Simulation summary

Crystal  Space group  System  experiment  Method  Remark  ω_max(Γ) [1/cm]
As2 Ca1 O1 S3  Cm  -  -  DFT-PBEsol  without LO-TO splitting  646
Hg7 Se2 Te5  R3m  -  -  DFT-r2SCAN  without LO-TO splitting  161
Ag2 Cl6 Pb1 Sn1  R3  -  -  DFT-HSE06  without LO-TO splitting  235
Hg1 Te1  F-43m  under 8 GPa pressure  Hg1 Te1 (zinc blende, F-43m): highest zone-centre phonon 116 cm⁻¹ (film, 1.5 K, resonant Raman scattering)  DFT-PBEsol  without LO-TO splitting  145
Au1 Co2 In1  P4/mmm  -  -  MACE-MPA-0 (machine-learned potential)  without LO-TO splitting  200
Be4 O7 Te1  F-43m  -  -  DFT-r2SCAN  without LO-TO splitting  981
Li5PS  P4/mmm  +1.6% uniaxial strain along [001]  -  DFT-r2SCAN  without LO-TO splitting  481
O12 Pb1 Sr4 Zr3  Im-3m  -  -  DFT-PBEsol  without LO-TO splitting  809